Simulation summary

Co2Rh3Ru [No. 12], (001) biaxial strain, ε = +2.4%
functional: GGA-PBEsol
volume: 13.0 Å³ per atom

NbTa5 [No. 10], -2.4% [001] uniaxial strain
functional: PET-MAD-S 1.6 (machine-learned potential)
volume: 18.1 Å³ per atom

high quartz (silicon(IV) oxide), under an applied pressure of 2.5 GPa
functional: PBE+D3(BJ)
volume: 13.6 Å³ per atom
experiment: SiO2 (P6222) at ambient pressure: volume 13.23 Å³/atom (diffraction)

AlB2-type ZrB2 [P6/mmm]
functional: GGA-PBE
volume: 10.2 Å³ per atom
experiment: volume 10.18 Å³/atom (diffraction)

delafossite CuInO2 [No. 166], under an applied pressure of 1.5 GPa
functional: r²SCAN
volume: 13.6 Å³ per atom
experiment: CuInO2 (R-3m) at ambient pressure: volume 13.60 Å³/atom (diffraction)

Ni3IrGe2Si2 [I4mm], -2% uniaxial strain along [110]
functional: GGA-PBE
volume: 13.1 Å³ per atom

ordered Mg0.5Zn0.5O [No. 166], -1% [0001] uniaxial strain
functional: MACE-MPA-0 (machine-learned potential)
volume: 9.9 Å³ per atom

HfSnSiO6 [No. 3], (001) biaxial strain, ε = +2%
functional: GGA-PBE
volume: 20.7 Å³ per atom

Zn4S3O [No. 8], (010) biaxial strain, ε = -2.4%
functional: PBE+D3(BJ)
volume: 17.0 Å³ per atom

ordered Hf0.5Zr0.5 [No. 187]
functional: MS2
volume: 22.3 Å³ per atom

NaHMn2O5 [No. 8]
functional: GGA-PBE
remark: not the ground state
volume: 11.6 Å³ per atom

1T-stannic sulfide, (0001) biaxial strain, ε = -2.4%
functional: PET-OMat-S+D3(BJ) (machine-learned potential)
volume: 22.3 Å³ per atom

ordered Ta0.5Nb0.5C [No. 174], (0001) biaxial strain, ε = +0.8%
functional: PET-OMat-S (machine-learned potential)
volume: 12.4 Å³ per atom

SnAg2Cl6 [No. 128]
functional: GGA-PBE
volume: 29.8 Å³ per atom

Mo3TiCN3 [No. 156], (0001) biaxial strain, ε = +1.6%
functional: LDA
volume: 9.9 Å³ per atom

NbCr2RuCN [Pm], +2% biaxial strain in the (001) plane
functional: SevenNet-0 (machine-learned potential)
remark: doubtful: it relaxed to a cell whose proportions differ from the given one's by over 8%
volume: 11.4 Å³ per atom